Within rev-vdW-DF2, WMo2S4Se2 (P3m1) ([1-100] axis strained uniaxially by +1.5%) is found to have an electron effective mass m* of 0.64 m₀.

Within PW91, H2TaNbO6 (C2/c) is found to have an electron effective mass m* of 2.32 m₀.

Within SCAN, MgZnTe2 (P-4m2) ((110) plane strained biaxially by +2.4%, remaining dimensions unchanged) is found to have an electron effective mass m* of 0.14 m₀.

CaCo2O4 (Fd-3m) was studied in WC, where its electron effective mass m* equals 1.44 m₀.

Within DFT-PBE, ZnSiN2 (zinc silicon nitride) (P3m1) is found to have an electron effective mass m* of 0.21 m₀.

Within DFT-PBE, ZrGeSiO6 (P2) (P = 5 GPa) is found to have an electron effective mass m* of 0.70 m₀.

Within DFT (r2SCAN), cubic double perovskite ScPb2TaO6 is found to have an electron effective mass m* of 0.29 m₀.

Sc5In3N8 (Pmm2) ([010] axis strained uniaxially by +1.6%) was studied in PW91, where its electron effective mass m* equals 0.33 m₀.

Ag3BrI2 (P-3m1) was studied in DFT (r2SCAN), where its electron effective mass m* equals 0.19 m₀.

SiO2 (silicon dioxide) (C2/c) ((010) plane strained biaxially by +1.6%, remaining dimensions unchanged) was studied in DFT-PBE, where its electron effective mass m* equals 0.55 m₀. As measured, SiO2 (amorphous) has an electron mass of 0.5 m_e (film, tunnelling effective mass, thermally grown thin oxide, Fowler-Nordheim tunnelling).

Ag2TaNbO6 (R3) ((0001) plane strained biaxially by +3.6%, remaining dimensions unchanged) was studied in DFT-PBE, where its electron effective mass m* equals 0.89 m₀.

phenacite-type germanium(IV) nitride (-1% (0001) biaxial strain) was studied in BLYP, where its electron effective mass m* equals 0.24 m₀.

Within DFT (LDA), InGa2Al3As6 (Pm) is found to have an electron effective mass m* of 0.05 m₀.

Within RPBE, zinc-blende AlAs (F-43m) (-1.6% biaxial strain in the (110) plane) (remark: doubtful: the result may have an error that comes from the set-up or the analysis) is found to have an electron effective mass m* of 0.35 m₀. Experiment gives unstrained AlAs (F-43m) an electron mass of 0.71 m_e (low temperature).

Within DFT-PBE, Cs2SnCl3I3 (R3m) is found to have an electron effective mass m* of 0.31 m₀.

Ga3Al4P2As5 (Cm) (-3% (010) biaxial strain) was studied in DFT-PBEsol, where its electron effective mass m* equals 0.33 m₀.

KScHf2O6 (I-42m) was studied in DFT-PBEsol (remark: doubtful), where its electron effective mass m* equals 4.01 m₀.

4H-silicon (+3% (11-20) biaxial strain) was studied in GFN1-xTB (tight binding), where its electron effective mass m* equals 0.39 m₀. Experimentally, unstrained Si (Fd-3m) has an electron mass of 0.191 mₑ (the transverse mass).

Mg3ZnCd2S3Se3 (Cm) (ε = +3% along [010], all other strain components zero) was studied in DFT (r2SCAN), where its electron effective mass m* equals 0.19 m₀.

Within DFT-PBEsol, In2GaAlO6 (R3) is found to have an electron effective mass m* of 0.23 m₀.

Within DFT (r2SCAN), ZrSeS (P3m1) (in the SnSeS lattice) is found to have an electron effective mass m* of 0.67 m₀.

Within MS2, InScN2 (R3m) is found to have an electron effective mass m* of 0.18 m₀.

Pb2HfZrO6 (P4mm) was studied in DFT-PBE, where its electron effective mass m* equals 0.32 m₀.

Within r2SCAN+rVV10, ScSr2TaO6 (Pmm2) (remark: doubtful) is found to have an electron effective mass m* of 0.48 m₀.